Simulation summary

| compound | symmetry | theory | remark | heat of formation [eV per atom] | experiment |
|---|---|---|---|---|---|
| SbSeI | Pnma, #62 | MACE-MPA-0+D3(BJ) (machine-learned potential) | - | -0.51 | formation enthalpy -77.31 kJ/mol (powder, 298 K, electromotive force) |
| CaPbMo₂O₈ | I-4, #82 | PBEsol | - | -2.21 | - |
| ScSb | P63/mmc | r²SCAN+SOC | doubtful: it includes the strain energy of another functional's geometry | -1.14 | ScSb (Fm-3m): formation enthalpy -224 kJ/mol (298 K, direct synthesis calorimetry) |
| K₂CuCoH₆ | P-3m1, #164 | PBEsol | - | -0.24 | - |